DFT results

Calculations on Cs2BiOF5 [I4mm, no. 107] with r2SCAN+D3(BJ)-ATM yield a volume of 22.0 Å³/atom.

Measurements on ScVO4 (I41/amd) find a volume of 11.79 Å³/atom (296 K, diffraction). With PET-MAD-S 1.6 (machine-learned potential), we obtain for zircon-type ScVO4 [I41/amd] a volume of 11.8 Å³/atom.

With r2SCAN+rVV10, we obtain for TaPd2Ni [P4/mmm, no. 123] (biaxially strained by -3.6% in the (001) plane) a volume of 13.7 Å³/atom.

Calculations on NiSnSeS2 [C2/m, no. 12] with rVV10 yield a volume of 23.9 Å³/atom.